DFT results

## Ni₃Co₅CrHf₃ in #160
GGA-PBE results
enthalpy of formation: -0.29 eV atom⁻¹

## cubic perovskite rubidium zinc fluoride, +1.5% equibiaxial strain in (111)
WC+SOC results
electron effective mass m*: 0.41 m₀

## Pt₂FeRe in #47, lattice parameters set to MnFePt₂ values
r²SCAN results
electronic DOS in a window of about ±0.4 eV centered on the Fermi energy: 0.921 states/eV per atom
largest on-site spin moment: 3.117 Bohr magnetons

## BiSb₃Te₆ in #160, -1.5% equibiaxial strain in (0001)
CHGNet 0.3.0+D3(BJ) (machine-learned potential) results
strain energy: 0.669 meV per atom
average of the two in-plane principal stresses (tension taken as positive): -0.235 GPa

## W₃GeSi₅ in #42, pressure: 10 GPa
SCAN results
remark: doubtful
electronic DOS in a window of about ±0.2 eV centered on the Fermi energy: 0.066 states/eV per atom

## NbTaLi₂O₆ in #38, pressure: 10 GPa
PBE0@PBE results
computed band gap: 6.01 eV

## ZnPr₂O₄ in #139
GGA-PBEsol results
electronic DOS in a window of about ±0.2 eV centered on the Fermi energy: 1.853 states/eV per atom
spin polarization ratio near the Fermi energy: 98.18 %
largest on-site spin moment: 1.820 Bohr magnetons

## Sc₂YTiO₆ in #123
GGA-PBEsol results
enthalpy of formation: -2.62 eV atom⁻¹

## AlGaAs2 in Pm
r²SCAN results
remark: doubtful: it includes the strain energy of another functional's geometry
enthalpy of formation: -0.53 eV atom⁻¹

## Cd₂RuLi in #225, lattice parameters set to LiRuIn₂ values
PET-OMat-S (machine-learned potential) results
compression modulus: 81 GPa

## ZrHfSiGeO₈ in #119
HSE06@PBE results
computed band gap: 6.65 eV

## PbBr₂ (lead dibromide) in #136
GGA-PBEsol results
computed band gap: 2.39 eV
experiment: PbBr2 (Pnma): optical gap 3.97 eV (8 K, polarized reflectance)

## La₂NAs in #156
HSE06@PBE results
computed band gap: 1.64 eV

## cubic perovskite potassium nickel trifluoride
HSE results
largest on-site spin moment: 1.772 Bohr magnetons
experiment: ordered moment 2.2 μB (perovskite, for Ni)

## CoMnVTi in #99
PET-OMat-S (machine-learned potential) results
lowest optical-branch frequency at the BZ center (negative for an imaginary mode): 153.1 1/cm

## Hg₅CdS₆ in #6, under biaxial strain of -2.25% in the (001) plane, other dimensions fixed
GGA-PBE results
average nearest-neighbour interatomic distance: 2.544 Å
min. Hg–1NN distance: 2.548 Å
first-shell Hg bond distance (max.): 2.561 Å

## HfAl₂BaO₆ in #121
GGA-PBEsol results
direction-averaged hole mass m_h (harmonic mean): 0.962 m₀

## Li4BiH4 in I4/m
optB88-vdW results
electronic DOS in a window of about ±0.2 eV centered on the Fermi energy: 0.204 states/eV per atom

## HfSi2C3 in P3m1
r2SCAN+rVV10 results
electronic DOS in a window of about ±0.2 eV centered on the Fermi energy: 0.281 states/eV per atom

## IrTe2 in C2/m, -1% biaxial strain in the (001) plane
PW91 results
volume: 24.8 Å³/atom
experiment: unstrained IrTe2 (C2): volume 23.77 Å³/atom (100 K, diffraction)

## Mg₄Cd₃S₄Se₃ in #160
GGA-PBEsol results
electron effective mass m*: 0.17 m₀

## MnTe (manganese(II) telluride) in #63
HSE results
largest on-site spin moment: 4.359 Bohr magnetons
experiment: MnTe (NiAs type, P63/mmc): ordered moment 5 μB (for Mn)

## Ga4ISe2S in Cm
GGA-PBE results
electronic DOS in a window of about ±0.2 eV centered on the Fermi energy: 0.418 states/eV per atom

## Zr2FePd3 in R-3m
PET-OMat-S (machine-learned potential) results
enthalpy of formation: -0.44 eV atom⁻¹